Calculations on MnTaVGe (space group F4̄3m) (with the lattice vectors of VCrMnGe) with PBEsol+DMFT yield a calculated band gap of 0.00 eV.
Calculations on Fe5Co2Pt2Ni (space group P4mm) (+2.4% biaxial strain in the (100) plane) with BEEF-vdW yield a density of states within about 0.2 eV of the Fermi energy of 0.814 states/eV per atom, a spin polarization ratio near the Fermi energy of -59.64 % and a largest single-site spin moment (m_max) of 2.918 μ_B.
Calculations on SnPb3O6 (space group R3) with rev-vdW-DF2 yield a mean atomic volume of 16.6 Å³ per atom.
Calculations on Ag2CuSiSe4 (space group I-42m) with SevenNet-0 (machine-learned potential) yield a formation energy of -0.24 eV per atom.
With r²SCAN-L, we obtain for Fe2Si (space group P4/mmm) (spins ferromagnetic) a density of states within about 0.4 eV of the Fermi energy of 0.698 states/eV per atom, a spin polarization ratio near the Fermi energy of 14.43 % and a largest single-site spin moment (m_max) of 2.651 μ_B.
Calculations on hexagonal close-packed aluminum (under 5 GPa pressure) with TM yield a density of states within about 0.2 eV of the Fermi energy of 0.401 states/eV per atom, an average Fermi velocity of 14.20 10⁵ m/s and an enthalpy relative to the bcc phase of -78.74 meV/atom.
As measured, unstrained GaN (P63mc) has a volume of 11.52 Å³/atom (diffraction). Calculations on rock-salt GaN (space group Fm-3m) (-1.5% biaxial strain in the (110) plane) with PET-OMat-S (machine-learned potential) yield a mean atomic volume of 9.5 Å³ per atom.
Calculations on SnHg₂S₂Te (space group I4/mmm) (under 3 GPa pressure) with EV93 yield a density of states within about 0.2 eV of the Fermi energy of 0.270 states/eV per atom.
Experimentally, Pt (Fm-3m) has a bulk modulus of 278 GPa (compressibility). With MACE-MPA-0 (machine-learned potential), we obtain for Pt (space group Fm-3m) a bulk modulus of 250 GPa.
Calculations on alpha-tantalum hemicarbide (space group P3̄m1) with GW (G₀W₀@PBEsol) (remark: doubtful) yield an average Fermi velocity of 4.157 10⁵ m/s.
With PBEsol, we obtain for Pb₃Cd₃S₂Se₄ (space group P3m1) a hole eff. mass (directional harmonic avg.) of 0.858 mₑ.
Calculations on Sr4Sc2C (space group I41/amd) with r2SCAN yield a formation energy of 0.49 eV per atom.
Calculations on LiO₂Br (space group P4₂/ncm) with HSE06+D3 yield a calculated band gap of 3.17 eV.
Calculations on Co₅Ge (space group P3̄m1) (under 5 GPa pressure) with MACE-MPA-0 (machine-learned potential) yield a mean atomic volume of 11.1 Å³ per atom.
Calculations on cadmium oxide (space group Fm3̄m) with optB88-vdW yield a density of states within about 0.2 eV of the Fermi energy of 0.235 states/eV per atom and an average Fermi velocity of 2.221 10⁵ m/s.
With PBEsol, we obtain for ordered Hg₀.₂Zn₀.₈S₀.₆Se₀.₄ (space group Imm2) ((100) plane strained biaxially by +1.2%) an elastic strain energy of 2.174 meV/atom and a mean in-plane stress (negative in compression) of 1.448 GPa.
With LDA, we obtain for InZr₂Ge (space group P4/mmm) (with the lattice vectors of Ti₂InGe) a density of states within about 0.2 eV of the Fermi energy of 0.348 states/eV per atom and an average Fermi velocity of 6.345 10⁵ m/s.
With LDA, we obtain for TiRh3 (space group Pm-3m) (+1.8% shear strain between [110] and [001]) a density of states within about 0.2 eV of the Fermi energy of 0.900 states/eV per atom, an average Fermi velocity of 4.144 10⁵ m/s, an elastic strain energy of 2.753 meV/atom and a shear stress of 3.671 GPa.
In the lab, C3H12BN (R3m) shows a = 9.079, c = 5.892 Å (single crystal, 150 K, single-crystal X-ray diffraction). Calculations on trimethylamine borane (space group R3m) with rVV10 yield a mass per unit volume of 0.935 g/cm3, an avg. NN distance rNN of 1.148 Å, a lattice parameter a of 8.809 Å, a lattice constant c of 5.781 Å and an average distance from the B site to its 3 nearest neighbors of 1.221 Å.
Calculations on RhKF₆ (space group R3̄) (ε_biax = +2% in the (101̄0) plane, all other strains zero) with PBEsol yield a magnetization M of 0.25 μ_B/atom.
With PBEsol, we obtain for AlAu₂F₅ (space group Immm) a density of states within about 0.2 eV of the Fermi energy of 0.464 states/eV per atom.
Calculations on InCu₅F₈ (space group R3̄m) with LDA yield a mean atomic volume of 11.8 Å³ per atom.
Calculations on Ni7Ge2Si2 (space group P3m1) with LDA yield a density of states within about 0.4 eV of the Fermi energy of 0.520 states/eV per atom.
Calculations on beta-krypton difluoride (space group P4₂/mnm) (under 1 GPa pressure) with SevenNet-l3i5+D3(BJ) (machine-learned potential) yield a mean atomic volume of 20.1 Å³ per atom.